Computed values

Crystal; Symmetry; Case; Functional; Remark; Calculated band gap [eV]; expt.
ZrTl3Cd3; R3m; 2 + 2 superlattice; hybrid DFT (HSE06); -; 0.00; -
trigonal TiNaS2; P-3m1; -; hybrid DFT (HSE06); -; 0.00; -
tetragonal Pt2RhRuFe2; P4mm; 1 + 1 superlattice; DFT-PBEsol; not the ground state; 0.00; -
Ti2Ge; I4/mcm; -; DFT-PBEsol; -; 0.00; -
rhombohedral AlInSe3; R3m; -; M06; -; 2.49; -
cubic perovskite SrSiO3; -; -; DFT (LDA); -; 3.19; -
orthorhombic GaAlZnV; Pmm2; 2 + 2 superlattice; MS-PBEl; -; 0.00; -
monoclinic BiSbNb2O8; Cm; 1 + 1 superlattice; hybrid DFT (HSE06); -; 3.19; -
orthorhombic Li4SiGeTe6; Pmm2; 1 + 1 superlattice; optB86b-vdW; doubtful: the gap is so narrow that the bands may be crossed or inverted; 0.04; -
orthorhombic ordered In2Te0.5S0.5; Amm2; -; HSE12s; -; 0.00; -
orthorhombic CoScC2; Amm2; -; hybrid DFT (HSE06); -; 0.00; -
cubic ordered RhAl0.5Ga0.5; Fm-3m; 1 + 1 superlattice; vdW-DF-cx; -; 0.00; -
NbPtSi; Pnma; -; BEEF-vdW; -; 0.00; -
tetragonal Ba4SbBiO; I4mm; -; hybrid DFT (HSE06); -; 1.17; -
monoclinic TaMoO4; P2/m; -; r²SCAN+rVV10; -; 0.44; -
NiAs-type BaO; P63/mmc; -; LMBJ; -; 3.91; BaO (Fm-3m): band gap = 4.2 eV (single crystal)
hexagonal ScHBr2; P63/mmc; -; MS0; -; 3.07; -
CdNiSn2N4; I-4; 1 + 1 superlattice; vdW-DF2; -; 0.00; -
NiTe; -; atomically thin sheet, two layers, parallel, Te over Ni; rVV10; -; 0.00; -
tetragonal ordered Sn0.5Si0.5O2; I41/a; -; DD-RSH-CAM; -; 5.17; -
tetragonal Cd2Nb4TiZr; P-4m2; 1 + 1 superlattice; rVV10; -; 0.00; -
monoclinic GaAlCu2O4; P2/c; 2 + 2 superlattice; DFT (r2SCAN); -; 1.79; CuAl0.5Ga0.5O2 (alloy, R-3m): band gap = 2.84 eV (optical absorption)
orthorhombic Ga3In3P4As2; C222; 1 + 1 superlattice; hybrid DFT (HSE06); -; 1.39; -
orthorhombic InSr2Si; Amm2; -; DFT-PBEsol; -; 0.00; -
IrGe; P63/mmc; -; hybrid DFT (HSE06); -; 0.00; IrGe (B13, MnP type, Pnma): band gap = 0 eV (a metal, no gap)
tetragonal Bi2HgZnSr2Na2; P-4m2; 3 + 3 superlattice; hybrid DFT (HSE06); -; 0.46; -
tetragonal NaKTe; P4/nmm; -; sX-LDA; -; 2.21; -
tetragonal MgBaSbH; P4/nmm; -; hybrid DFT (HSE06); -; 1.45; -
Sn2Ge2SeSTe2; Pm; 1 + 1 superlattice; TASK; -; 0.68; -
orthorhombic HgAuCsTeSe; Aem2; 1 + 1 superlattice; DFT (r2SCAN); -; 1.31; -
tetragonal FeWTa2; P4/mmm; -; TM; -; 0.00; -
BaSrZr2As4; P-6m2; 1 + 1 superlattice; TM; -; 0.00; -